K2NiF4-type dicalcium silicate, +1.5% shear strain between [001] and [100] by rigid-ion Morse (force field) (remark: without LO-TO splitting) -> top zone-centre optical mode 844 cm-1
Ti3Ga (Pm-3n, No. 223) by r²SCAN (remark: without LO-TO splitting) -> top zone-centre optical mode 347 cm-1
YGe2 (P6/mmm), on the lattice of YSi2 by LDA (remark: without LO-TO splitting) -> top zone-centre optical mode 290 cm-1
zinc tantalate (ZnTa2O6) (C2/m, No. 12) by r²SCAN+D3(BJ) (remark: without LO-TO splitting) -> top zone-centre optical mode 877 cm-1
Sr3SSe2 (P-3m1, No. 164) by PET-MAD-S 1.6 (machine-learned potential) (remark: without LO-TO splitting) -> top zone-centre optical mode 244 cm-1
Nb3MoRu2 (Cmmm, No. 65), -0.75% biaxial strain in the (001) plane by r²SCAN (remark: without LO-TO splitting) -> top zone-centre optical mode 260 cm-1
PdAgZnIn (F-43m, No. 216) by HSE06 (remark: without LO-TO splitting) -> top zone-centre optical mode 153 cm-1
Mg2Hg2STe3 (R3m) by MACE-MPA-0 (machine-learned potential) (remark: without LO-TO splitting) -> top zone-centre optical mode 310 cm-1
Ag2CdGeS4 (I-4, No. 82) by MACE-MPA-0 (machine-learned potential) (remark: without LO-TO splitting) -> top zone-centre optical mode 331 cm-1
In2GaAsSb2 (Cm) by PBEsol (remark: without LO-TO splitting) -> top zone-centre optical mode 164 cm-1
Ta3Nb3As3Sb2P (C2, No. 5), -2.25% biaxial strain in the (001) plane, other dimensions held by PBEsol (remark: without LO-TO splitting) -> top zone-centre optical mode 375 cm-1
KBeSb (P-6m2, No. 187) by PET-OMAD-S (machine-learned potential) (remark: without LO-TO splitting) -> top zone-centre optical mode 497 cm-1
W2SnS3Se3 (Cm), +1.6% biaxial strain in the (001) plane, other dimensions held by r²SCAN+D3(BJ) (remark: without LO-TO splitting) -> top zone-centre optical mode 380 cm-1
YScCuIn (F-43m) by PBEsol (remark: without LO-TO splitting) -> top zone-centre optical mode 183 cm-1
Ca2TiGeO6 (Fm-3m, No. 225) by rigid-ion Morse (force field) (remark: without LO-TO splitting) -> top zone-centre optical mode 973 cm-1
SrIn3 (R-3m, No. 166) by PET-OMat-S (machine-learned potential) (remark: doubtful: it relaxed to a cell whose proportions differ from the given one's by over 8%; without LO-TO splitting) -> top zone-centre optical mode 125 cm-1
CdAlSbSe (R3m, No. 160), -2% biaxial strain in the (0001) plane by HSE06 (remark: without LO-TO splitting) -> top zone-centre optical mode 350 cm-1
MgCd3O4 (Pmmm, No. 47) by r²SCAN (remark: without LO-TO splitting) -> top zone-centre optical mode 501 cm-1
zinc aluminate spinel (Fd-3m, No. 227), -0.75% uniaxial strain along [110] by r²SCAN (remark: without LO-TO splitting) -> top zone-centre optical mode 784 cm-1 [experiment: unstrained ZnAl2O4 (Fd-3m): highest zone-centre phonon = 758 cm⁻¹ (single crystal, Raman)]
TiNb3 (P4/nmm, No. 129) by PBEsol (remark: without LO-TO splitting) -> top zone-centre optical mode 229 cm-1
CuLi (Pm-3m, No. 221) by HSE12s+SOC (remark: without LO-TO splitting) -> top zone-centre optical mode 349 cm-1
Sr2Mn2OTe2F2 (I4/mmm), on the lattice of Sr2Mn2OSe2F2 by HSE06 (remark: without LO-TO splitting) -> top zone-centre optical mode 426 cm-1
tetragonal YNbO4 (I41/a), +1.5% uniaxial strain along [001] by r²SCAN (remark: without LO-TO splitting) -> top zone-centre optical mode 803 cm-1 [experiment: unstrained YNbO4 (M fergusonite (monoclinic), C2/c): highest zone-centre phonon = 832 cm⁻¹ (Raman-active modes only, Raman spectroscopy)]
ScAuS2 (P3m1) by optB88-vdW (remark: without LO-TO splitting) -> top zone-centre optical mode 372 cm-1